Calculated properties

K2ZrO3 (Pnma), neutral O vacancy (next to 2 Zr), 24-atom cell, from the pure elements / SevenNet-l3i5 (machine-learned potential) / formation enthalpy: 6.15 eV
L12 PtCu3 / EAM (force field) / Hill shear modulus: 51.71 GPa / VRH Young's modulus: 140.3 GPa / mixing energy relative to Cu and Pt in the Fm-3m structure: -105.9 meV atom⁻¹ / polycrystalline Poisson's ratio ν (Hill average): 0.357 / aggregate compressional wave velocity V_P: 4.135 km s⁻¹ / shear sound speed (polycrystalline): 1.952 km s⁻¹
CuNiCo (P3m1, trigonal), (11-20) face, 6.3 Å thick layer / PBE / average nearest-neighbor distance: 2.402 angstrom / film thickness (nucleus to nucleus): 5.010 angstrom / shortest interatomic distance: 2.324 angstrom
rock-salt ZnO (Fm-3m, cubic), (110) face, 10.6 Å thick layer / rigid-ion Morse (force field) / E_surf: 1.94 J/m^2
MoWSi4 (C2/m, monoclinic), (110) face, 8.9 Å thick layer / PBEsol / average nearest-neighbor distance: 2.541 angstrom / film thickness (nucleus to nucleus): 7.638 angstrom / shortest interatomic distance: 2.512 angstrom
Pd (Fm-3m) / r2SCAN / near-Fermi-level density of states (DOS, window half-width ≈ 0.2 eV): 1.994 states/eV per atom / average v_F: 3.000 10⁵ m/s
cinnabar HgTe (P3121), (10-10) surface, 6.5 Å film / PBE+D3(BJ) (remark: doubtful: it includes the strain energy of another functional's geometry) / E_surf: 0.48 J/m^2
Mg3HgS3Se (P3m1, trigonal), (11-20) face, 8.3 Å thick layer / WC (remark: doubtful: it includes the strain energy of another functional's geometry) / E_surf: 0.52 J/m^2
W2S3Se (P3m1, trigonal), arsenic-on-selenium substitution (As_Se), substitution level 1/4 / PBE0 / theoretical largest gap near E_F: 1.106 eV / theoretical E_LUMO − E_HOMO: 0.000 eV
TiWGe (P-62m), (10-10) surface, 18.2 Å film / PBEsol / near-Fermi-level density of states (DOS, window half-width ≈ 0.2 eV): 0.787 states/eV per atom
21R-SiC (R3m, rhombohedral), boron-on-carbon substitution (B_C) (site 5 of 7), x_B = 14.3% / PBE / cell parameter a: 3.103 angstrom / unit-cell parameter c: 54.39 angstrom / mean dopant–neighbour distance over the 4 closest atoms: 2.016 angstrom / volume change per atom: 2.901 %
MoNbSe4 (P-6m2, hexagonal), neutral missing selenium atom (v_Se) (next to 3 Mo), 24-atom cell, μ_i = μ_i(pure element) / r2SCAN+D3(BJ) / formation enthalpy: 3.51 eV
Li5NaP2 (P3m1, trigonal), (11-20) face, 8.6 Å thick layer / PBEsol / average nearest-neighbor distance: 2.503 angstrom / film thickness (nucleus to nucleus): 7.821 angstrom / shortest interatomic distance: 2.324 angstrom
ScAl3O6 (P-3m1), (10-10) surface, 8.2 Å film / PBE / E_surf: 1.08 J/m^2
tetragonal YOCl (P4/nmm), Zr substituting for Y, 1 in 8 / LDA / energy of substitution: 2.88 eV
NiAs-type BiNi, (11-20) face, 8.2 Å thick layer / SevenNet-l3i5 (machine-learned potential) / E_surf: 0.71 J/m^2
AlGaP2 (P-4m2, tetragonal), (100) face, 17.5 Å thick layer / PBEsol (remark: doubtful: it includes the strain energy of another functional's geometry) / E_surf: 0.98 J/m^2
t-ZrO2, (100) face, 14.3 Å thick layer / PBEsol (remark: doubtful: the cells may differ in a second way, such as a distortion that only some of them made, so their differences needn't come from the stated change) / average nearest-neighbor distance: 2.035 angstrom / film thickness (nucleus to nucleus): 13.10 angstrom / shortest interatomic distance: 1.995 angstrom
PdCo2 (Immm, orthorhombic) / PBE / near-Fermi-level density of states (DOS, window half-width ≈ 0.4 eV): 1.074 states/eV per atom / near-E_F spin polarization: -69.21 % / maximum spin magnetic moment on a single atom: 1.820 μ_B
Ru6NbTaTi4 (I4mm, tetragonal), neutral tantalum antisite on the ruthenium site (Ta_Ru) (next to 2 Nb and 6 Ti), 24-atom cell, μ_i = μ_i(pure element) / PET-MAD-S 1.6 (machine-learned potential) / formation enthalpy: 1.34 eV
cubic AlAs / PET-MAD-S 1.6+D3(BJ) (machine-learned potential) / maximum phonon frequency at Γ (simulation cell): 390.7 cm⁻¹
CrKSb2S7 (C2, monoclinic) / PBEsol0 / maximum spin magnetic moment on a single atom: 2.950 μ_B
MoTiSi2 (Pmm2, orthorhombic), germanium-on-silicon substitution (Ge_Si) (next to 2 Mo, 6 Si and 4 Ti), substitution level 1/16 / revTPSS (remark: doubtful: it includes the strain energy of another functional's geometry) / energy of substitution: 0.22 eV
IrPtSi2 (Pmn2_1, orthorhombic), (100) face, 3.5 Å thick layer / PET-OMAD-S (machine-learned potential) / E_surf: 1.62 J/m^2
Ga3ScO6 (R-3, rhombohedral) / PBEsol / volume per atom: 10.7 Å3/atom
MgCaH4 (P2_1/m, monoclinic) / PBE / ΔE_f: -0.35 eV/atom
MoNbB4 (Pmmm, orthorhombic), neutral niobium antisite on the molybdenum site (Nb_Mo), calculated in a cell of 24 atoms / LDA / near-Fermi-level density of states (DOS, window half-width ≈ 0.4 eV): 0.390 states/eV per atom
calcite-type InBO3 / PBE / mean clamped-ion dielectric constant: 3.688 / long-wavelength refractive index n_∞ averaged over polarisation directions: 1.921 / extraordinary minus ordinary refractive index: -0.140 [measured: refractive index 1.7521 (along c, minimum-deviation prism)]
FeTiB2 (Pmn2_1, orthorhombic), (100) face, 4.5 Å thick layer / PBE (remark: not the ground state) / average nearest-neighbor distance: 1.964 angstrom / film thickness (nucleus to nucleus): 3.185 angstrom / shortest interatomic distance: 1.743 angstrom
SnPbRbCsCl6 (P2/m, monoclinic) / PET-OMat-S (machine-learned potential) / Hill shear modulus: 8.42 GPa / VRH Young's modulus: 22.29 GPa / maximum phonon frequency at Γ (simulation cell): 223.0 cm⁻¹
Cd4Hg2SSe5 (P3m1), neutral Cd vacancy (site 4 of 4), 36-atom cell, from the pure elements / PBE / formation enthalpy: 3.11 eV
Hg2ZnCd9S12 (Cm, monoclinic) / Stillinger-Weber (force field) / volume per atom: 24.4 Å3/atom